First-principles data

BaCd(1 1 0) (Pm-3m, No. 221), thickness t = 11.7 Å by DFT (r2SCAN) -> work function Φ 2.52 eV
Ti4Fe4CoIr3In4 (P-43m, No. 215) by DFT (r2SCAN) (remark: doubtful) -> crystal density 10.30 g cm⁻³, average distance from each atom to its closest neighbor 2.674 Å, lattice constant a 6.243 Å, average distance from Ir to its 8 nearest neighbors 2.717 Å, average distance from Co to its 8 nearest neighbors 2.663 Å
ordered Hf0.5Ti0.5Ni(0 1 0) (P21/m, No. 11), thickness t = 4.0 Å by HISS -> work function Φ 4.18 eV
NbRhCuIn (F-43m, No. 216), substitutional Hf impurity at the Nb site, 1 out of 8 by MACE-MPA-0+D3(BJ) (machine-learned potential) -> ΔE_sub -1.16 eV
La2Au (Pnma, No. 62), substitutional Cu impurity at the Au site, 1 out of 8 by DFT (r2SCAN) -> D(E) averaged from about 0.4 eV below to about 0.4 eV above EF 0.904 states/eV per atom
HfZr4Ag (P4/mmm), neutral Hf vacancy, 24-atom cell by DFT (r2SCAN) -> average outward displacement of the defect's nearest neighbors -0.019 Å, maximum displacement of a host atom from its unrelaxed position 0.062 Å
AsTe (Fm-3m) by DFT (r2SCAN) -> lattice constant a 5.902 Å, crystal density 6.544 g cm⁻³, average distance from each atom to its closest neighbor 2.951 Å, average distance from Te to its 6 nearest neighbors 2.951 Å
TlHfS2F (P21/m, No. 11) by HLE16 (remark: doubtful) -> average electron effective mass 1.00 m₀
MgPb4S2Se3 (R3m, No. 160) by vdW-DF2 -> harmonic mean of the directional hole effective masses 0.181 m₀
Ag2InBSe4 (I-4, No. 82) by PET-OMat-S (machine-learned potential) -> formation energy per atom -0.24 eV/atom
ZnAl2O4 spinel, substitutional Pd impurity at the Al site, 1 out of 8 by DFT-LDA -> total magnetization of the cell 1 μ_B, largest local spin magnetic moment μ_spin 0.546 μ_B
MgGa(11-20) (P-6m2, No. 187), thickness t = 9.5 Å by DFT (r2SCAN) -> E_surf 0.68 J/m2
HfSn4SSe9, free-standing 2D crystal by HISS -> theoretical widest gap in the density of states around EF 1.287 eV, theoretical HOMO-LUMO energy gap ΔEHL 1.287 eV
B2NP(11-20) (R3m, No. 160), thickness t = 7.3 Å by DFT (r2SCAN) -> conduction band minimum below the vacuum level 4.57 eV
Cu2HgSiS3Se(0 1 0) (Cm, No. 8), thickness t = 7.8 Å by HSE12s+SOC -> conduction band minimum below the vacuum level 4.33 eV
CdHg2Zn3Te6 (P31m, No. 157) by TASK -> harmonic mean of the directional hole effective masses 0.258 m₀
Ta4Mo3(0001) (R-3m, No. 166), thickness t = 19.6 Å by DFT (r2SCAN) -> D(E) averaged from about 0.2 eV below to about 0.2 eV above EF 0.773 states/eV per atom
Ac4Cd4AsP3O4 (I4mm, No. 107) by SevenNet-0 (machine-learned potential) -> incompressibility 77 GPa
YBiV2O8 (I-4m2, No. 119) by hybrid DFT (HSE06) -> theoretical Eg^dir 4.511 eV [observed: Bi0.5Y0.5VO4 (alloy, I41/amd): band gap 2.7 eV (diffuse reflectance onset)]
KLiS(1 0 0) (P4/nmm, No. 129), thickness t = 17.1 Å by HISS -> conduction band minimum below the vacuum level 1.22 eV
Sn4GeSi7 (Cm, No. 8), neutral Si vacancy (site 2 of 7), 36-site supercell by hybrid DFT (HSE06) -> D(E) averaged from about 0.4 eV below to about 0.4 eV above EF 0.127 states/eV per atom
Co2Pd (P-62m) by PBEsol+DMFT -> maximum dynamically screened moment of a d shell in the paramagnetic state 1.250 μ_B, largest instantaneous d-shell moment m_inst 1.774 μ_B, ratio of the quasiparticle effective mass to the band mass 3.036
Cs2Zn7CdP2As4 (Fmm2, No. 42) by DFT (r2SCAN) -> volume 23.2 Å3/atom
As8Se3 (R-3m, No. 166), substitutional Cl impurity at the Se site (6-fold site), 1 out of 12 by rVV10 -> lattice constant a 3.861 Å, unit-cell parameter c 61.42 Å, mean distance between the dopant and its 6 nearest neighbours 2.929 Å, atomic volume change ΔΩ/Ω0 0.463 %
ZrTi2Sn2Se10 (C2/m, No. 12), free-standing 2D crystal, layer count 2 by r2SCAN+D3(BJ) -> theoretical Eg^dir 0.525 eV
AuAsO4(1 0 0) (I-4, No. 82), thickness t = 12.1 Å by DFT (r2SCAN) -> theoretical Eg^dir 2.045 eV
InAl7P4As4 (Pm, No. 6), neutral interstitial As, 32 atoms per supercell, pure elements as reference by DFT (PBEsol) -> E_form 2.83 eV
PtCu2, (001)-oriented slab, around 11 angstroms thick, outermost copper swapped out for iron by hybrid DFT (HSE06) -> theoretical band-gap energy 0.00 eV
L10 FePt by DFT (PBEsol) -> lattice constant a 2.691 Å, unit-cell parameter c 3.711 Å [observed: a = 2.724, c = 3.72 Å (X-ray diffraction)]
Hf2TiVO8 (Imm2, No. 44) by DFT-LDA -> D(E) averaged from about 0.4 eV below to about 0.4 eV above EF 0.303 states/eV per atom, spin polarisation in the vicinity of the Fermi level 90.46 %, largest local spin magnetic moment μ_spin 0.756 μ_B
CaTiN2 (Pmmn, No. 59), substitutional Si impurity at the N site (6-fold site), 1 out of 16 by DFT (r2SCAN) -> total magnetization of the cell 1 μ_B, largest local spin magnetic moment μ_spin 0.289 μ_B
fluorite-type PtAl2, substitutional Fe impurity at the Pt site, 1 out of 16 by r2SCAN+rVV10 -> ΔE_sub 3.16 eV